Calculated properties

Compound	Space group	Case	measured	Theory	Remark	Result
MgHfF₆	No. 12	-	-	r²SCAN+D3(BJ)-ATM	without LO-TO splitting	top zone-centre optical mode 662 cm-1
Cd3Hg2S4Te	Imm2	-	-	HSE06	-	atomic volume 27.4 Å^3/atom
ScMnCo₄	No. 216	-	-	GAM	-	total magnetic moment per atom 1.65 μ_B/atom
Au₂Ag₃	No. 166	on the lattice of Ni2Ag3	-	PBEsol	-	lowest Γ-point phonon frequency excluding acoustic modes (imaginary reported as negative) 53.68 cm-1
AgAuCdGeTe₄	No. 82	-	-	SevenNet-l3i5 (machine-learned potential)	-	K0 38 GPa
1T-TaS2	P-3m1	+1.2% uniaxial strain along [11-20]	-	r²SCAN+D3(BJ)	-	lowest Γ-point phonon frequency excluding acoustic modes (imaginary reported as negative) 220.9 cm-1
Pd₂B	No. 58	-2.4% biaxial strain in the (100) plane	unstrained Pd2B (Pnnm): volume = 12.47 Å³/atom (diffraction)	r²SCAN-L	-	atomic volume 12.8 Å^3/atom
RhSc3S6	R-3	-	-	PBEsol	-	enthalpy of formation -1.56 eV per atom
BaMg₂O₃	No. 71	at 4 GPa	-	DSH	-	calculated VBM–CBM gap 6.17 eV
Sc₄Au₃In	No. 166	-1% biaxial strain in the (10-10) plane	-	PET-OMat-S (machine-learned potential)	-	atomic volume 20.3 Å^3/atom
Ta₃Mo	No. 71	-	-	r2SCAN	-	lowest Γ-point phonon frequency excluding acoustic modes (imaginary reported as negative) 130.6 cm-1
Pt3B	P6322	-	-	LDA (VWN)	-	electronic DOS in a window of about ±0.2 eV centered on the Fermi energy 0.369 states/eV per atom